Calculated properties

geikielite (MgTiO3), Ir-on-Mg substitution, 1 in 8; r2SCAN; calculated largest energy gap near the Fermi level: 1.624 eV; calculated E_gap (HOMO-LUMO): 0.000 eV; vs experimental value: undoped MgTiO3 (R-3): band gap 3.7 eV (298 K)
orthorhombic YWN3 in #63, (0 0 1) surface, 12.0 Å film; HSE06; average distance from each atom to its closest neighbor: 1.917 angstrom; film thickness (nucleus to nucleus): 11.43 angstrom; shortest nearest-neighbor distance: 1.748 angstrom
Sn2SeS in Pm; mBEEF (remark: doubtful: it includes the strain energy of another functional's geometry); ΔE_mix vs. Cmcm SnSe and Cmcm SnS: 2.052 meV atom⁻¹
orthorhombic Sr4Pd8InGa3 in #42; PBEsol; mean atomic volume: 21.8 Å³ per atom
tetragonal YPd4P2 in #136, neutral Pd monovacancy, 28-atom cell; r²SCAN+rVV10; D(E) averaged from about 0.4 eV below to about 0.4 eV above EF: 0.563 states/eV per atom
orthorhombic Ba3SiO in #62, (0 0 1) surface, 11.1 Å film; HSE06; calculated band gap: 0.37 eV; vs experimental value: bulk Ba3SiO (orthorhombic inverse perovskite, Pnma): band gap 0.62 eV (ceramic, 300 K, diffuse reflectance)
monoclinic Sc2FeZnC in #12; r2SCAN; D(E) averaged from about 0.4 eV below to about 0.4 eV above EF: 0.346 states/eV per atom
hexagonal Sc2NS in #194, neutral N monovacancy, 32-atom cell, from the pure elements; r2SCAN; ΔEf: 4.89 eV
orthorhombic AgCu2PS4 in #31, Br-on-S substitution (site 1 of 3), 1 in 16; mBEEF; total spin magnetic moment of the cell: 0.999 μB; highest spin magnetic moment among all atomic sites: 0.179 μB
orthorhombic Mg2Cd3Se2Te3 in #44, neutral Te monovacancy (next to 4 Mg), 30-atom cell, from the pure elements; AM05 (remark: doubtful: it includes the strain energy of another functional's geometry); ΔEf: 3.52 eV
NbS3-I, Zr-on-Nb substitution (site 2 of 2), 12.5% Zr; GFN1-xTB (tight binding); calculated largest energy gap near the Fermi level: 0.265 eV; calculated E_gap (HOMO-LUMO): 0.000 eV; vs experimental value: undoped NbS3 (P-1): band gap 1.0 eV (photoconduction edge)
rhombohedral Cd3Zn5Te8 in #160, neutral Te monovacancy (site 1 of 8), 48-atom cell; HSE06; average outward displacement of the defect's nearest neighbors: -0.014 angstrom; maximum host-atom displacement Δr_max: 1.065 angstrom